DFT results

In the lab, KBiO3 (phase not stated) shows a band gap of 2.04 eV. Calculations on perovskite potassium bismuthate with GGA-PBE yield a calculated energy band gap of 0.00 eV.
Calculations on a nanosheet of Ga1 In1 Se2 (Cm, No. 8) (4 layers thick) with rVV10 (remark: doubtful) yield an E_vac − E_CBM of 4.55 eV.
In the lab, PbTe (Fm-3m) shows a volume of 33.60 Å³/atom (diffraction). Calculations on rocksalt lead telluride with GGA-PBE yield a mean atomic volume of 35.4 Å3/atom.
Calculations on a (0001) surface slab of Rh (rhodium) (≈11 Å thick, Rh → Ru substitution at the outermost Rh sites) with GGA-PBE yield a calculated energy band gap of 0.00 eV.
With rev-vdW-DF2, we obtain for a neutral boron monovacancy (site 2 of 2) in BP (boron phosphide) (P-6m2, No. 187) (in the phosphorus-rich limit, using a cell of 36 atoms) a formation energy E_f of 3.83 eV.
Calculations on a neutral boron monovacancy in NiB (nickel monoboride) (Cmcm, No. 63) (supercell size: 24 atoms) with GGA-PBEsol yield a DOS near EF (about ±0.4 eV) of 0.350 states/eV per atom.
With GGA-PBEsol, we obtain for the (100) surface of In5P4As (Imm2) (6.4 Å film) (remark: doubtful: it includes the strain energy of another functional's geometry) an E_surf of 0.72 J/m^2.
With GGA-PBEsol, we obtain for the (100) surface of Sr2CN2Cl2 (C2/m) (4.8 Å film) a calculated direct band gap of 3.808 eV.
Calculations on GaAlN2 (Cm) with r2SCANh yield a calculated largest energy gap near the Fermi level of 4.151 eV and a calculated E_LUMO − E_HOMO of 4.151 eV.
With GGA-PBE, we obtain for a germanium dopant on an aluminum site in Al1 Cd1 In1 O4 (R3m, No. 160) (on 1 of 4 sublattice sites) a ΔE_sub of 3.78 eV.
Calculations on a Cd4 Hg1 Te5(100) slab (I-4, No. 82) (5.1 Å slab) with PBE0@PBE yield an E_vac − E_VBM of 6.19 eV.
Calculations on Cr2 Hf1 (P63/mmc, No. 194) with GGA-PBEsol yield a DOS near EF (about ±0.4 eV) of 0.833 states/eV per atom.
With GGA-PBEsol, we obtain for Au1 Mg1 Pt4 (Pm, No. 6) a unit-cell parameter a of 4.804 Å, a cell parameter along the b axis of 4.631 Å, a lattice parameter c of 4.807 Å, a ρ_calc of 17.96 g/cm3, an average nearest-neighbor distance ⟨dNN⟩ of 2.753 Å and an avg. distance from Mg to its 12 NNs of 2.802 Å.
With GGA-PBE, we obtain for a phosphorus dopant on a tellurium site in a sheet of Pt1 Se3 Te1 Ti1 (on 1 of 6 sublattice sites) a DOS near EF (about ±0.4 eV) of 0.229 states/eV per atom.
Calculations on Al1 In1 K2 Te4 (I-42m, No. 121) with GGA-PBE yield a polycrystalline longitudinal elastic wave velocity vl of 2.651 km/s, a transverse sound velocity vt of the polycrystalline aggregate of 1.524 km/s and a θD^el of 153.9 K.
With PBEsol+D3(BJ), we obtain for the (11-20) surface of Hg5Se2Te3 (R3m) (9.2 Å film) (remark: doubtful: it includes the strain energy of another functional's geometry) an E_surf of 0.36 J/m^2.